Calculated properties

At the HSE06 level, the (001) surface of monoclinic Ti₂TaNb₈ (C2/m, No. 12) (12.3 Å film) shows a DOS within ~0.2 eV of E_F of 1.059 states/eV per atom.
According to PBEsol+DMFT, Ni5GaAs (P4/mmm) has a long-time d-shell moment in the paramagnet (maximum over sites) of 0.052 Bohr magnetons and a largest instantaneous d-shell magnetic moment of 0.999 Bohr magnetons.
According to PET-OMAD-S (machine-learned potential), an As(Sb) center in tetragonal YGa₂Sb (P4/mmm, No. 123) (1 in 8) has a substitutional energy of -0.2 eV.
According to LDA, tetragonal Ca₂Ag₄ZnAl₃ (P4̄m2, No. 115) has a DOS within ~0.4 eV of E_F of 0.507 states/eV per atom.
At the PBEsol level, the (10-11) surface of Fe3Ge2 (R-3m) (4.2 Å film) shows a work function of 4.7 eV.
At the SevenNet-0 (machine-learned potential) level, orthorhombic Ti₄CoNi₃ (Amm2, No. 38) (remark: doubtful: the cell and its end members may not have kept one structure) shows a mixing enthalpy with respect to Cmcm TiCo and Cmcm TiNi of 2.128 meV atom⁻¹.
At the MACE-MPA-0 (machine-learned potential) level, monoclinic Fe₂Hf₃Si₄ (C2/m, No. 12) shows a mean atomic volume of 15 Å3/atom.
At the HSE06 level, a neutral Va(Sb) center in monoclinic Al₈P₃As₄Sb (Pm, No. 6) (64-atom cell, from the pure elements) (remark: doubtful: it includes the strain energy of another functional's geometry) shows a defect formation energy of 2.8 eV.
At the LDA level, a Cd(Ga) center (site 1 of 3) in trigonal Au₄Ga₃Sn₃ (P3m1, No. 156) (16.7% Cd) shows a DOS within ~0.4 eV of E_F of 0.340 states/eV per atom.
As measured, bulk ZnTe (F-43m) has a band gap of 2.26 eV. According to HSE06, the (010) surface of orthorhombic zinc telluride (ZnTe) (Pmmn, No. 59) (6.6 Å film) has a calculated E_g of 2.4 eV.
At the PBEsol level, S substituting for Se in a sheet of TeSe2 (1 in 24) shows a unit cell dimension a of 3.889 Å, a unit cell dimension b of 5.127 Å, a geometric thickness (center to center of the outermost atoms) of 1.881 Å, an average distance from the dopant site to its 2 nearest neighbors of 2.462 Å and a change in the in-plane area per atom of -0.389 %.
According to r²SCAN, a neutral Va(Sr) center (5-fold site) in orthorhombic Sr₂CdAs₂ (Cmc2₁, No. 36) (30-atom cell) has a mean outward displacement of first-shell atoms from the defect site of 0.094 Å and a largest displacement magnitude among host-lattice atoms of 0.309 Å.
According to SevenNet-l3i5 (machine-learned potential), La5P4As (Immm) has a mean atomic volume of 28 Å3/atom.
At the PBEsol level, a neutral Sn(In) center in triclinic In₂SnBr₂I₂ (P1̄, No. 2) (35-atom cell) shows a mean outward displacement of first-shell atoms from the defect site of -0.124 Å and a largest displacement magnitude among host-lattice atoms of 0.247 Å.
At the r²SCAN level, a neutral Zn vacancy (site 2 of 3) in Cd5Zn3Se8 (Cm) (32-atom cell, from the pure elements) shows a defect formation energy of 3.6 eV.
At the PBEsol level, a neutral Mg vacancy in MgCu2O4 (Imma) (28-atom cell) shows a DOS within ~0.4 eV of E_F of 0.748 states/eV per atom, a degree of spin polarisation around E_F of -19.42 %, a net μ_spin per cell of 4.559 Bohr magnetons and a maximum local spin moment of 0.443 Bohr magnetons.
At the HSE06 level, the (110) surface of Hg2As3Br (C2/c) (12.1 Å film) shows a calculated E_g of 1.6 eV.
According to PET-MAD-S 1.6 (machine-learned potential), a neutral Va(B) center in tetragonal Cr₃B₂ (P4/mbm, No. 127) (30-atom cell, B-rich) has a defect formation energy of 1.8 eV.
According to r²SCAN, the (010) surface of orthorhombic thallium(III) fluoride (TlF₃) (Pnma, No. 62) (10.6 Å film) has an E_surf of 0.3 J/m².
At the HSE06 level, S substituting for O (site 2 of 2) in CrO2 (Pnma) (6.25% S) shows a net μ_spin per cell of 16 Bohr magnetons and a maximum local spin moment of 2.429 Bohr magnetons.
According to r²SCAN, a neutral Zn(Sb) center (8-fold site) in tetragonal SrZnSb₂ (I4/mmm, No. 139) (40-atom cell, from the pure elements) has a defect formation energy of 0.7 eV.
According to r²SCAN, a Pt(Au) center (14-fold site) in rhombohedral Ca₃Au₄Sn (R3̄m, No. 166) (1 in 16) has a unit cell dimension a of 5.002 Å, a c of 24.91 Å, an average distance from the dopant site to its 14 nearest neighbors of 3.278 Å and a ΔV_atom/V_atom of -0.415 %.
At the r²SCAN level, Ba2SnBi2 (Cc) shows a unit cell dimension a of 4.730 Å, a unit cell dimension b of 22.73 Å and a c of 7.565 Å.
At the r2SCAN+SOC level, the (112̄0) surface of rhombohedral Zr₃TaC₂N₂ (R3̄m, No. 166) (6.4 Å film) shows a work function of 3.3 eV.